{"formula": "Sr₃NiO (strontium nickel oxide)", "sg": "Pm-3m, No. 221", "xc": "vdW-DF2", "mean atomic volume [Å3/atom]": 27.4}
{"formula": "intermetallic Co₄PtNi", "sg": "P-6m2, No. 187", "xc": "HSEsol", "mean atomic volume [Å3/atom]": 12.2}
{"formula": "As₈SeS₅", "sg": "C2/m, No. 12", "xc": "r2SCAN+D3(BJ)", "mean atomic volume [Å3/atom]": 21.5}
{"formula": "Magnéli phase Ti₉O₁₇", "case": "-2% (010) biaxial strain", "xc": "DFT (r2SCAN)", "mean atomic volume [Å3/atom]": 10.2, "expt.": "unstrained Ti9O17 (P-1): volume 10.53 Å³/atom (diffraction)"}
{"formula": "intermetallic AgCuBi", "sg": "I4/mmm, No. 139", "xc": "DFT (r2SCAN)", "mean atomic volume [Å3/atom]": 20.2}
{"formula": "intermetallic Ca₂Co₃Ag", "sg": "R-3m, No. 166", "xc": "MACE-MPA-0 (machine-learned potential)", "mean atomic volume [Å3/atom]": 17.3}
{"formula": "Zn₄CdSe₂Te₃", "sg": "C2/m, No. 12", "case": "at p = 1.5 GPa", "xc": "DFT (r2SCAN)", "mean atomic volume [Å3/atom]": 22.5}
{"formula": "intermetallic Cu₃Pt₉Al₄", "sg": "Amm2, No. 38", "xc": "EAM (force field)", "remark": "doubtful: it relaxed to a cell whose proportions differ from the given one's by over 8%", "mean atomic volume [Å3/atom]": 14.2}
{"formula": "HgInGa4Te8", "sg": "P-42m", "xc": "PET-MAD-S 1.6 (machine-learned potential)", "mean atomic volume [Å3/atom]": 32.9}
{"formula": "Au4CuIn5", "sg": "P3m1", "xc": "PET-OMat-S (machine-learned potential)", "mean atomic volume [Å3/atom]": 23.6}
{"formula": "Sr₂ZrIrO₆ (strontium zirconium iridium oxide)", "sg": "C2/m, No. 12", "case": "at p = 6 GPa", "xc": "hybrid DFT (HSE06)", "mean atomic volume [Å3/atom]": 12.5}
{"formula": "intermetallic V₄IrNi₃", "sg": "R-3m, No. 166", "xc": "DFT (r2SCAN)", "remark": "doubtful", "mean atomic volume [Å3/atom]": 12.6}
{"formula": "intermetallic Ni₃Al", "sg": "I4/mmm, No. 139", "xc": "optB86b-vdW", "mean atomic volume [Å3/atom]": 11.2}
{"formula": "Pb₅S₂SeTe₂", "sg": "I4mm, No. 107", "xc": "DFT (LDA)", "mean atomic volume [Å3/atom]": 29.0}
{"formula": "intermetallic Cu₂Ag", "sg": "P6₃/mmc, No. 194", "xc": "DFT (r2SCAN)", "mean atomic volume [Å3/atom]": 13.8}
{"formula": "PtTaF₆ (platinum tantalum fluoride)", "sg": "C2/m, No. 12", "xc": "rev-vdW-DF2", "mean atomic volume [Å3/atom]": 15.2}
{"formula": "chalcopyrite ZnGeAs₂", "sg": "I-42d, No. 122", "case": "at p = 2 GPa", "xc": "vdW-DF-C09", "mean atomic volume [Å3/atom]": 22.6, "expt.": "ZnGeAs2 (I-42d) at ambient pressure: volume 22.40 Å³/atom (diffraction)"}
{"formula": "NbMoCu3Al3", "sg": "Pmm2", "xc": "PET-OMAD-S (machine-learned potential)", "mean atomic volume [Å3/atom]": 14.1}
{"formula": "Si3As4", "sg": "P-43m", "case": "-4.5% uniaxial strain along [111]", "xc": "BLYP", "mean atomic volume [Å3/atom]": 23.7}
{"formula": "Mo₃PtB₄ (molybdenum platinum boride)", "sg": "Pmmm, No. 47", "case": "under uniaxial strain of +0.5% in the [100] direction", "xc": "PET-OMat-S (machine-learned potential)", "mean atomic volume [Å3/atom]": 10.5}
{"formula": "Rb2PbTe2", "sg": "Ibam", "case": "+1.5% biaxial strain in the (001) plane", "xc": "DFT (r2SCAN)", "mean atomic volume [Å3/atom]": 48.1}
{"formula": "In₂ZrCl₆ (indium zirconium chloride)", "sg": "P-31m, No. 162", "case": "at p = 4.5 GPa", "xc": "rev-vdW-DF2", "mean atomic volume [Å3/atom]": 25.8}
{"formula": "MnWP₂ (manganese tungsten phosphide)", "sg": "P6₃/mmc, No. 194", "xc": "PET-OMat-S (machine-learned potential)", "mean atomic volume [Å3/atom]": 13.6}
{"formula": "SiSn", "sg": "P4₁22, No. 91", "xc": "PET-OMAD-S (machine-learned potential)", "mean atomic volume [Å3/atom]": 26.7}
{"formula": "Sn3Ge3Si2", "sg": "R3m", "xc": "DFT (r2SCAN)", "mean atomic volume [Å3/atom]": 26.5}
{"formula": "intermetallic HgTiPt₆", "sg": "P4/mmm, No. 123", "xc": "DFT (r2SCAN)", "mean atomic volume [Å3/atom]": 15.8}
{"formula": "Mg2V2O7", "sg": "P-1", "case": "+1.5% biaxial strain in the (001) plane", "xc": "PET-OMAD-S (machine-learned potential)", "mean atomic volume [Å3/atom]": 12.3, "expt.": "unstrained Mg2V2O7 (P-1): volume 12.13 Å³/atom (diffraction)"}
{"formula": "intermetallic FePt₃Ni₁₂", "sg": "P4/mmm, No. 123", "case": "at p = 2 GPa", "xc": "DFT (r2SCAN)", "mean atomic volume [Å3/atom]": 11.5}
{"formula": "Ti₆C₅S", "sg": "C2/m, No. 12", "case": "at p = 9 GPa", "xc": "CHGNet 0.3.0 (machine-learned potential)", "mean atomic volume [Å3/atom]": 10.6}
{"formula": "intermetallic Ca₂Ir₄ZnPb₃", "sg": "P-4m2, No. 115", "xc": "PET-OMAD-S (machine-learned potential)", "mean atomic volume [Å3/atom]": 21.0}
{"formula": "MgAuP (magnesium gold phosphide)", "sg": "P6₃/mmc, No. 194", "xc": "DFT (LDA)", "mean atomic volume [Å3/atom]": 17.7}
{"formula": "Hf₄TiVN₄ (hafnium titanium vanadium nitride)", "sg": "Cm, No. 8", "xc": "DFT (PBEsol)", "mean atomic volume [Å3/atom]": 12.5}